Simulation summary

* hexagonal SrCo3B2 (P6/mmm), neutral Sr-site vacancy (VSr), relative to the pure elements, supercell of 36 atoms: PBEsol defect formation energy 0.11 eV
* monoclinic TaNO (C2/m), substitutional Na on the Ta site (NaTa) (next to 4 N and 2 O), substitution level 1/16: HSE06 calculated widest gap near the Fermi level 2.451 eV, calculated gap between filled and empty levels 2.451 eV; vs experimental value: undoped TaNO (C2/m): band gap = 2.03 eV (powder, optical)
* monoclinic Sr2ZnIn2 (C2/m), substitutional Mg on the Zn site (MgZn), substitution level 1/6: PBEsol density of states within about 0.4 eV of the Fermi level 0.680 states/eV per atom
* rhombohedral CoI3 (R-3), two-dimensional crystal, 3 monolayers: TM electron affinity 4.58 eV
* cubic TlTaF6 (Fm-3m), substitutional Hf on the Ta site (HfTa), substitution level 1/4: HSE06 (remark: doubtful: the moment doesn't fit the electron count, so bands are partly filled on this k-mesh) calculated widest gap near the Fermi level 4.730 eV, calculated gap between filled and empty levels 0.000 eV, net spin moment of the cell 0.750 μB, largest spin moment on one atom 0.152 μB
* tetragonal SrPdZnGe2 (100) (I-4m2), 4.3 Å thin film: LDA work function 3.53 eV
* trigonal MgInVCl6 (P312): PET-OMat-S (machine-learned potential) (remark: without LO-TO splitting) top optical phonon 316 cm-1
* orthorhombic Mg5Sc3 (Cmmm), substitutional Mn on the Sc site (MnSc) (14-fold site), substitution level 1/12: HSE03 (remark: doubtful) net spin moment of the cell 4.15 μB